Simulation summary

crystal, symmetry, system, functional, remark, result, experiment
Ti2ZrCN2, P3m1, -2% uniaxial strain along [1-100], r2SCAN meta-GGA, -, mean transverse strain 0.464 %, -
Sn, Pm-3m, started as R-3m, r2SCAN meta-GGA, -, calculated band gap 0.0 eV, "Sn (α): band gap 0.0 eV (300 K, direct)"
cadmium zinc oxide CdZn2O3, Imm2, "biaxial ε∥ = +0.75%, (001) plane", DFT (PBEsol), -, "energy relative to the unstrained cell 0.320 meV/atom; mean in-plane stress, positive in tension 0.547 GPa", -
SrKCO3F, P-6m2, -, DFT (PBE), -, volume 17 Å³/atom, "volume 16.07 Å³/atom (293 K, diffraction)"
W-Al compound WAl, Cmmm, -, revTPSS, -, density of states within about 0.2 eV of the Fermi level 0.444 states/eV per atom, -
In3Ga2P5, R3m, -, r²SCAN+D3(BJ), -, mean electron effective mass 0.11 m_e, -
iron oxide FeO, F-43m, in the FeN lattice, DFT (PBEsol), doubtful, net magnetic moment 0.0 μB/atom, -
ZrTi3Si4, Pm, +2% biaxial strain in the (100) plane, PET-OMAD-S (machine-learned potential), -, "energy relative to the unstrained cell 10.95 meV/atom; mean in-plane stress, positive in tension 5.557 GPa", -
PbSrSbI, Pmm2, in the SrPbAsI lattice, PBE+D3(BJ), -, calculated smallest direct gap 0.992 eV, -
tetragonal TlSe, I4/mcm, -, PET-OMAD-S (machine-learned potential), -, volume 27 Å³/atom, volume 28.02 Å³/atom (diffraction)
indium vanadium selenide InVSe4, P2_1/c, moments aligned ferromagnetically, DFT (PBEsol), -, volume 21 Å³/atom, -
BSb, P63/mmc, -, rev-vdW-DF2, -, volume 23 Å³/atom, -
NbTiGeSi3, C2, "ε_[100] = -0.5%, uniaxial", r2SCAN meta-GGA, -, density of states at the Fermi level 0.247 states/eV per atom, -
Ni3CoGeSi3, Pm, -, DFT-LDA, -, density of states within about 0.2 eV of the Fermi level 0.264 states/eV per atom, -
Al3AsSb2, I-4m2, -, optB88-vdW, -, calculated smallest direct gap 0.957 eV, -
CdZnSSe, R3m, -, PET-OMat-S (machine-learned potential), -, volume 25 Å³/atom, -
niobium molybdenum arsenide NbMoAs2, P-6m2, "+2.4% shear, axes [1-100] and [11-20]", DFT (PBEsol), -, calculated band gap 0.0 eV, -
Ni2GaPO6, Cmcm, -, PBE+U, -, lattice constant a 7.905 Å; lattice constant b 11.87 Å; lattice constant c 5.303 Å, -
Ir-Cu-Al compound Ir3Cu3Al2, R-3m, -, DFT (PBEsol), -, density of states within about 0.2 eV of the Fermi level 0.656 states/eV per atom, -
Ge2SiN4, Cc, -, DFT (PBE), -, volume 11 Å³/atom, -
indium gallium phosphide In3GaP4, Pm, -, DFT (PBE), -, calculated band gap 0.5 eV, "In0.75Ga0.25P (P63mc): band gap 1.6 eV (nanostructure, 10 K, photoluminescence assigned to band-to-band emission)"
Ru-Cu compound RuCu, Cmmm, -, DFT (PBEsol), -, density of states within about 0.2 eV of the Fermi level 1.294 states/eV per atom; mean Fermi velocity 3.596 10⁵ m/s, -
Ru-Ni-Ag compound RuNiAg2, P4/mmm, -, DFT (PBEsol), -, net magnetic moment 0.0 μB/atom, -
HfZrS4, -, sheet, PW91, -, ionization energy 6.5 eV, -